NbSSe in P3m1 (superlattice, 3/3 stacking) was studied in r²SCAN+D3(BJ), where its volume equals 21 Å3/atom. CdZn5Se3S3 in R3 (1 + 1 superlattice) was studied in r²SCAN, where its volume equals 22 Å3/atom. Sr3CaAg2Sb2 in P-4m2 was studied in GGA-PBEsol, where its volume equals 29 Å3/atom. Bi2Sc3Te in P-3m1 was studied in GGA-PBEsol, where its volume equals 26 Å3/atom. CoOs3Sc2 in R-3m was studied in r²SCAN, where its volume equals 16 Å3/atom. Within SOGGA, CdPb2S4Sn in P2/m is found to have a volume of 23 Å3/atom. Within HSE06+D3, SiGeS2Se2 in C2/m (2 + 2 superlattice) is found to have a volume of 29 Å3/atom. LaP4Sc3 in Cmmm was studied in r²SCAN, where its volume equals 21 Å3/atom. Within PET-OMat-S (machine-learned potential), Ir2NiPt in I-4m2 is found to have a volume of 14 Å3/atom. Within GGA-PBEsol, FeLaSn2Ta in Cmme (superlattice, 1/1 stacking) is found to have a volume of 22 Å3/atom. Mn3Co in P-6m2 was studied in GGA-PBEsol, where its volume equals 10 Å3/atom. Experimentally, HgS (F-43m) has a volume of 25.05 Å³/atom (diffraction). Within r²SCAN0, β-mercury(II) sulfide is found to have a volume of 26 Å3/atom.